First-principles data

Compound; Space group; System; Functional; Remark; Result; experimental value
H in Cu–1000 ppm Ti at 425 °C; -; -; VASP (PBEsol); -; "migration energy 0.410 eV; Eb of the trap 0.100 eV; log10 of the effective diffusion coefficient in m² s⁻¹ -9.225; log10 of the permeability P in mol m^-1 s^-1 Pa^-0.5 -11.78"; -
Mg2RuH6; Fm-3m; -; DFT-r2SCAN; -; enthalpy of formation -0.40 eV atom⁻¹; -
Ta2MoAu intermetallic; Fm-3m, #225; (331) surface; r2SCAN+rVV10; -; surface energy σ 2.73 J/m2; -
Rh3B2Bi; P-6m2; -; r2SCAN+rVV10; -; magnetic moment 0.00 μB/atom; -
lead titanium tin oxide Pb2Ti7SnO20; Cmm2, #35; (010) surface; band alignment in G0W0 (on r2SCAN's bands); -; "G₀W₀ ionisation potential (IP) 8.13 eV; G0W0 electron affinity of the most stable surface 5.70 eV"; -
germanium (111) functionalized with a 2:1 mixed monolayer of CF3 and phosphorus; -; -; DFT-PBEsol; -; energy of grafting 0.676 eV per site; -
LaTh2GaAs2; Imm2; (103) surface; RPBE; -; E_ads(N) from RPBE -1.23 eV; -
lead oxide PbO2; P-3m1, #164; -; DFT-r2SCAN; -; enthalpy of formation -0.82 eV atom⁻¹; PbO2 (tetragonal, P42/mnm): formation enthalpy -277.4 kJ/mol (298 K)
Tl in Cu at 300 °C and −0.5 GPa; -; -; our DFT code (LDA); positive pressure is hydrostatic tension; "relaxation volume per solute atom 11.8 Å³; attempt frequency ν0 2.20 THz; diffusion activation energy Q_solute 1.76 eV; log₁₀ solute diffusivity (cm²/s) -17.50"; -
matlockite-type PbBrF; -; -; DD-r2SCANH with spin-orbit coupling; -; computed bandgap 3.89 eV; -
Ca2Ga2Se2S3; P-3m1; -; G0W0@r2SCAN; -; quasi-particle gap from single-shot GW 2.38 eV; -
Pr4MgNi intermetallic; F-43m, #216; -; DFT-r2SCAN; -; enthalpy of formation -0.15 eV atom⁻¹; -
Si: the Si(001) surface with 1 C, 2 F and 1 H added, and 1 Si removed, structure 3ff4a4; -; -; our DFT code (PBEsol); -; net change in energy since the start -6.60 eV; -
rubidium barium telluride Rb2BaTe2; P-3m1, #164; (0001) surface; r2SCAN+rVV10; -; valence band maximum below the vacuum level 2.56 eV; -
1.4 nm HfO2 film on 0.4 nm SiO2 with a top electrode of TaC, 2 N in the oxygen atomic layer and 3 Ru in the contact layer; -; -; PBEsol interface lineup with HSE06 oxide band edges; -; WF_eff 4.31 eV; -
Ba2ZnGe2O7; P-421m; -; r2SCAN+U, scaled to measurement; -; r2SCAN+U-derived photon energy of Mn(II) emission 2.34 eV; -
Cs2KPd2 intermetallic; R-3, #148; -; DFT-r2SCAN; -; magnetic moment 0.00 μB/atom; -
iridium zinc boride Ir2ZnB2; I4/mmm, #139; -; DFT-r2SCAN; -; V/N 11.1 Å^3/atom; volume 11.08 Å³/atom (diffraction)
yttrium niobium nitride YNbN2; R-3m, #166; (10-14) surface; DFT-PBE; -; electron work function 2.30 eV; -
Cs2ZnO2; C2/m; -; DFT-r2SCAN; -; enthalpy of formation -1.41 eV atom⁻¹; -
thallium fluoride TlF; Pbcm, #57; (210) surface; r2SCAN+rVV10; -; surface energy σ 0.27 J/m2; -
YNiSi; Pnma; -; DFT-r2SCAN; -; magnetic moment 0.00 μB/atom; -
Ta4Si3As5; P-42m, #111; -; DFT-r2SCAN; -; V/N 16.4 Å^3/atom; -
terbium actinium nickel silicide TbAcNi2Si4; Amm2, #38; -; DFT-r2SCAN; -; enthalpy of formation -0.77 eV atom⁻¹; -
Heusler YbPd2Pb; -; -; DFT (LDA); -; V/N 18.6 Å^3/atom; -
BaPt2Al2 intermetallic; I4/mmm, #139; (001) surface; DFT-r2SCAN; -; electron work function 1.82 eV; -
perovskite-type YRh3B; Pm-3m, #221; (100) surface; r2SCAN+rVV10; -; surface energy σ 2.49 J/m2; -
rock-salt ScS; Fm-3m, #225; -; DFT-r2SCAN; -; magnetic moment 0.00 μB/atom; -
Ag on 3-plane MgS on GaP(110); -; -; DFT-PBEsol; -; "log10 of the midgap density of states 12.41 per eV and cm²; work of separation per unit area 1.23 J/m2"; -
Cu2O with 10^19 lithium dopant atoms per cubic centimetre, synthesized at 1100 °C with the anion share set to 0.4; -; -; HSE06 defect energies in mass-action equilibrium; a lower limit; log₁₀ solid solubility (cm⁻³) 21.50; -
La electrode on InP(110) with a spacer of MgS 3 planes thick; -; -; our DFT code (PBE); -; "Schottky barrier height for electrons 0.0374 eV; work of separation per unit area 1.05 J/m2"; -
Cu3PO4; C2/c, #15; -; DFT-HSE06; -; computed bandgap 2.33 eV; -